Calculated properties

Compound; Symmetry; Case; experimental value; Method; Remark; Result
Ni3Ag2CuSn2; Pmm2; +3% biaxial strain in the (001) plane; -; PBEsol; -; "density of states within about 0.2 eV of the Fermi level 0.477 states/eV per atom; energy relative to the unstrained cell 2.870 meV/atom; mean in-plane stress, positive in tension 0.899 GPa"
Ba2PSbO6; No. 225; -; -; r2SCAN; -; formation energy -2.26 eV/atom
NbRuAgAl; No. 216; -; -; PET-OMAD-S (machine-learned potential); -; formation energy -0.11 eV/atom
LiBiHf2O6; No. 12; -1.6% biaxial strain parallel to (001); -; PBE; -; "hole mass (harmonic mean over directions) 2.132 m_e; energy relative to the unstrained cell 3.754 meV/atom; mean in-plane stress, positive in tension -2.250 GPa"
Bi2Te3 (dibismuth tritelluride); -; sheet; -; PBE+D3; -; electron affinity 4.47 eV
TiTaC2; No. 123; -; -; r2SCAN; -; lowest optical phonon at the zone centre (negative if imaginary) 239.0 cm⁻¹
GaAlAs2; No. 8; +1.6% [100] uniaxial strain; -; PBEsol; -; volume 23.2 Å³/atom
KCoO2; Cmme; -2% biaxial strain in the (110) plane; -; PBEsol; doubtful; electron effective mass 3.50 m_e
Ba2SrCr6O15; No. 5; -; -; PBE+U; -; volume 12.6 Å³/atom
NbS2 (niobium(IV) sulfide); -; sheet; -; PBE; -; "mean distance to the nearest neighbour 2.486 Å; height between the outermost atoms 3.080 Å; lattice constant a 3.379 Å; mean distance from the Nb site to its 8 nearest neighbours 2.709 Å"
CoAuSn8; No. 21; -; -; PBEsol; doubtful: it includes the strain energy of another functional's geometry; formation energy -0.13 eV/atom
GeBiSbTe4; No. 12; -; -; LDA; doubtful: it includes the strain energy of another functional's geometry; formation energy 0.00 eV/atom
SnGeSi2O8; No. 47; -; -; SCAN; doubtful: it includes the strain energy of another functional's geometry; formation energy -2.31 eV/atom
SnGe2SiO8; No. 71; -; -; PBE0@PBE; -; calculated band gap 4.55 eV
MgTiO3; P4mm; at 2.5 GPa; MgTiO3 (R-3) at ambient pressure: band gap = 3.7 eV (298 K); GW (G0W0@PBE); -; calculated smallest direct gap 5.013 eV
TiNbCo2Si2; No. 11; -; -; PET-OMat-S (machine-learned potential); -; "shear modulus (Hill average) 100.6 GPa; Young's modulus (Hill average) 256.6 GPa"
Y5Ni2Bi; I4/mcm; +1.2% biaxial strain in the (001) plane; -; PET-OMAD-S (machine-learned potential); -; "energy relative to the unstrained cell 0.777 meV/atom; mean in-plane stress, positive in tension 0.555 GPa"
Al2PAs; No. 160; (11-20)-plane biaxial strain: -3.6%, cell clamped out of plane; -; PBEsol; -; calculated band gap 0.85 eV
CoSb6Te2; No. 189; -; -; r2SCAN; doubtful; density of states at the Fermi level 0.596 states/eV per atom
WMo2SnTe8; -; sheet, uniaxial ΔL/L0 = +0.75% along the in-plane direction orthogonal to a shortest lattice vector; -; rev-vdW-DF2; doubtful; work function 4.66 eV
SrHfCu10; P6/mmm; -0.75% biaxial strain in the (10-10) plane; -; LDA; -; calculated band gap 0.00 eV
Mg5S4Te; No. 87; -; -; PBEsol; -; calculated band gap 2.08 eV
wurtzite indium monophosphide; No. 186; -; InP (P63mc): band gap = 1.42 eV (nanostructure, 300 K, photoluminescence); PBEsol+D3(BJ); -; calculated band gap 0.80 eV
MnO2; P42nm; at 4 GPa; MnO2 (P42/mnm) at ambient pressure: volume = 9.25 Å³/atom (diffraction); r2SCAN; -; volume 9.0 Å³/atom
Ga4Al3As7; No. 8; (100)-plane biaxial strain: +2.4%, cell clamped out of plane; -; LDA; -; "hole mass (harmonic mean over directions) 0.109 m_e; energy relative to the unstrained cell 14.32 meV/atom; mean in-plane stress, positive in tension 4.045 GPa"
PbSnI4; No. 166; +1% biaxial strain parallel to (0001); -; HSE06; -; calculated smallest direct gap 2.526 eV
InSc3O6; Pm; at 4 GPa; -; PBE; -; volume 12.5 Å³/atom
HfGeO4 (hafnium germanate); No. 115; -; HfGeO4 (I41/a): volume = 10.34 Å³/atom (diffraction); PBE; -; volume 10.9 Å³/atom
WTaS2Te2; -; sheet; -; PBE; -; density of states within about 0.2 eV of the Fermi level 0.615 states/eV per atom
α-MoSi2; I4/mmm; at 3 GPa; MoSi2 (I4/mmm) at ambient pressure: volume = 13.42 Å³/atom (diffraction); LAK; -; volume 13.4 Å³/atom
NbSi4C3Ge2; No. 156; pressure: 12 GPa; -; PBEsol; -; density of states within about 0.2 eV of the Fermi level 0.351 states/eV per atom
half-Heusler NbFeBi; -; -; -; r2SCAN; -; volume 18.4 Å³/atom